compound  symmetry  case  functional  remark  result  observed
InB4Sb5  No. 8  Al_B defect (site 2 of 2), 1 in 12  optB88-vdW  -  density of states within about 0.4 eV of the Fermi level 0.084 states/eV per atom  -
MoWSeTe3  No. 31  freestanding sheet, 1 layer  r2SCAN+rVV10  -  formation energy -0.23 eV/atom  -
chalcopyrite magnesium silicon arsenide  -  Co_Si defect, 1 in 10  DD-r2SCANH  -  calculated widest gap near the Fermi level 1.053 eV; calculated gap between filled and empty levels 0.000 eV; net spin moment of the cell 1 μB; largest spin moment on one atom 1.909 μB  undoped MgSiAs2 (I-42d): band gap 1.83 eV
ZnCu4Hf  No. 216  Hf_Cu⁰ defect, 24-atom cell, from the pure elements  GAM  doubtful: it includes the strain energy of another functional's geometry  formation energy 3.05 eV  -
Hf4AlC2Se  P-6m2  -  vdW-DF3-opt1  -  density of states within about 0.2 eV of the Fermi level 0.201 states/eV per atom  -
VSrNaF6  No. 149  Na_i⁰ defect, 27-atom cell, from the pure elements  SOGGA  doubtful: it includes the strain energy of another functional's geometry  formation energy -0.64 eV  -
Mg3Y4Ir  P4/mmm  Lu substituting for Y (14-fold site), 1 in 16  r2SCAN  -  density of states within about 0.4 eV of the Fermi level 0.746 states/eV per atom  -
zircon-type scandium orthovanadate  -  Pt_Sc defect, 1 in 6  r2SCAN  -  substitution energy 11.03 eV  -
Hg3As2Cl2  No. 2  -  r2SCAN+D3(BJ)  -  lattice constant a 4.366 Å; lattice constant b 5.973 Å; lattice constant c 8.339 Å  -
(010)-oriented scandium sesquisulfide surface  No. 70  10.3 Å film  HSE06  -  ionization energy 6.19 eV  -
In5P4As  No. 166  -  HSE06  doubtful  density of states within about 0.2 eV of the Fermi level 0.344 states/eV per atom  -
BiCdCsBr6  No. 149  -  r2SCAN  -  lattice constant a 7.320 Å; lattice constant c 8.141 Å  -
ZnHg2CdS4  No. 121  -  PBEsol  -  volume 23.5 Å³/atom  -
(10-11)-oriented CuAg4 surface  No. 166  9.8 Å film  r2SCAN  -  work function 4.17 eV  -
TaNb4  I4/m  (001) surface, 6.5 Å film  r2SCAN+D3(BJ)-ATM  -  surface energy 3.00 J/m2  -
antimony(III) selenide  -  S_Se defect (site 1 of 2) in a sheet, 1 in 18  PET-OMat-S (machine-learned potential)  -  substitution energy -0.01 eV  -